PBEsol predicts that TaGaO4 [Imm2, No. 44] has a me* of 0.87 mₑ.
PET-OMat-S (machine-learned potential) gives NpP2 [P4/nmm, No. 129] an incompressibility of 98 GPa.
PBEsol predicts that AuPt2 [Fd-3m, No. 227] has a calculated electronic band gap of 0.00 eV.
r2SCAN gives PtCoRhTa [Pmmm, No. 47] (uniaxial [001] strain of -1%) a cell volume per atom of 14.1 Å³ per atom.
r2SCAN predicts that Ca2FeTaO6 [P4/mmm] has a density of states within about 0.2 eV of the Fermi energy of 0.121 states/eV per atom and a spin polarization around the Fermi energy of -60.71 %.
HSE06 gives B-Ta2O5 (uniaxial [100] strain of -3%) a calculated smallest direct gap of 5.053 eV, a strain energy per atom of 10.04 meV per atom and a σ (uniaxial, tension positive) of -8.687 GPa. Experimentally, unstrained Ta2O5 (Amm2) has a band gap of 4.0 eV (powder, diffuse reflectance).
HSEsol predicts that C4H4TlI3N2 [P-1] (at 4 GPa) (remark: doubtful) has a harmonic mean of the directional hole effective masses of 2.191 mₑ.
r2SCAN predicts that Hf5AlRh4 [P4/mmm] has a density of states within about 0.2 eV of the Fermi energy of 0.753 states/eV per atom.